Calculated properties

[ensemble Monte Carlo (on r2SCAN's valleys corrected by HSE06)] Zn3SeS2 [Cc], bands: hse06, direction: fastest, kelvin: 300, field: 100, length: 50: average electron velocity over the first 50 nm at 100 kV/cm = 2.49 10⁷ cm/s, longitudinal electron mobility (∥ E, Monte Carlo) = 600 cm²/(V s)
[r2SCAN+U] Sr2NiMoO6 [I4/m], (101) surface (remark: with the H2O split): H2O adsorption energy at a metal or metalloid cation site = -1.81 eV, E_ads(CO) − E_ads(H2O) on a metal or metalloid ion = 1.16 eV
[DFT-r2SCAN] Mo32Si16S [I-42m], spin-paired calculation: cell volume per atom = 14.5 A^3/atom
[DFT-r2SCAN] Tb16LiP15(310) [Im-3m]: surface energy per unit area = 1.02 J m⁻²
[DFT-r2SCAN] rhombohedral perovskite AlLaO3: cell volume per atom = 10.9 A^3/atom [observed: volume = 10.85 Å³/atom (diffraction)]
[HSE06+D3] CuGa2AsSe2 [Cm]: cell volume per atom = 21.6 A^3/atom
[DFT-r2SCAN] GaCo2Ge2 [P-3m1] (remark: −1.92 eV on another face): *CO adsorption energy ΔE from r2SCAN = -1.31 eV
[DFT-r2SCAN] UB4(201) [P4/mbm]: WF = 3.47 eV [observed: UB4 (P4/mbm): work function = 3.4 eV (extrapolated to 0 K from linear high-temperature dependence)]
[DFT-r2SCAN] Sr3Ge2As4 [C2/c]: modulus of rigidity = 30 GPa, tensile modulus = 72 GPa
[DFT-r2SCAN] Ir2Tb2Si(110) [C2/c]: WF = 2.72 eV
[DFT-r2SCAN] Li2Cd2O3 [C2/m]: bulk modulus B0 = 74 GPa
[DFT-r2SCAN] ScBiSe [P4/nmm]: net magnetization = 0.00 μB per atom
[DFT-r2SCAN] Hf2AuN [P63/mmc], interstitial O: single-atom oxygen binding energy in the host = 3.19 eV, relaxation volume of one O interstitial = 11.3 Å³, Δμ_tot of the cell upon incorporation of a single O atom = 0.00 μB
[r2SCAN+rVV10] AlAgTe2 [I-42d]: minimum swap energy ΔE_swap over pairs of unlike atoms = 1.33 eV
[r2SCAN+rVV10] ordered ZnSe0.875S0.125 [F-43m]: cell volume per atom = 22.0 A^3/atom
[DFT-PBEsol] MgZr5N6 [C2/m]: density ρ = 6.75 g/cc, formation energy with respect to competing phases = 10 meV per atom, DOS at the Fermi level = 0.26 per eV per atom
[r2SCAN+rVV10] Sc6Sb5Te [C2/m], Si in an interstitial position (Si_{i}): single-atom silicon binding energy in the host = -3.05 eV, relaxation volume of one Si interstitial = 21.2 Å³, Δμ_tot of the cell upon incorporation of a single Si atom = 0.00 μB
[DFT-PBEsol] Sr3PbZr4As8O32 [C2]: cell volume per atom = 14.9 A^3/atom
[r2SCAN+rVV10] Rh3SrGe2(11-21) [P6/mmm]: surface energy per unit area = 1.67 J m⁻²
[HSEsol] Ta18RhLi17O36 [P-3m1]: density ρ = 9.93 g/cc, formation energy with respect to competing phases = 74 meV per atom
[DFT-r2SCAN] Cu44Sr7As23 [Fm-3m]: E_form = -0.29 eV per atom
[r2SCAN+U, scaled to measurement] ZnC2O4 [P21/c]: photoluminescence (PL) emission energy of divalent manganese from r2SCAN with a Hubbard U correction = 1.57 eV
[r2SCAN+rVV10] Th3P4-type La3Te4(100): surface energy per unit area = 0.68 J m⁻²
[r2SCAN+rVV10, averaged at 300 K] SnAg2Te2Se [Cmc21]: mean hole effective mass mh* = 1.19 m_0
[DFT-r2SCAN] Mg2TiIr3 [P-3m1], (11-21) surface: surface energy per unit area = 2.41 J m⁻²
[r2SCAN+rVV10] LiGe3Te4(201) [Cmmm]: surface energy per unit area = 0.36 J m⁻²
[DFT-r2SCAN] Co [P4132]: cell volume per atom = 10.9 A^3/atom [observed: Co (Fm-3m): volume = 11.13 Å³/atom (291 K, diffraction)]
[r2SCAN with the RPA's correction] Fe2HoSi2 [I4/mmm]: average vacancy-set energy with RPA correction = 2.39 eV
[DFT-r2SCAN] Pt2LaLi3(11-21) [P6/mmm]: surface energy per unit area = 0.82 J m⁻²
[r2SCAN+U] Ni10SnGeO20B4 [P21/m]: cell volume per atom = 9.5 A^3/atom
[DFT-HSE06] SnPb4TeS4 [R3m]: calculated smallest valence-to-conduction band separation at the same k-point = 0.71 eV
[DFT-r2SCAN] Fe2Sr3TeO9 [P-3m1]: maximum local magnetic moment = 3.69 μB, magnetisation μ0M = 0.00 T, lowest energy among non-FM spin configurations, referenced to FM = -337 meV per magnetic atom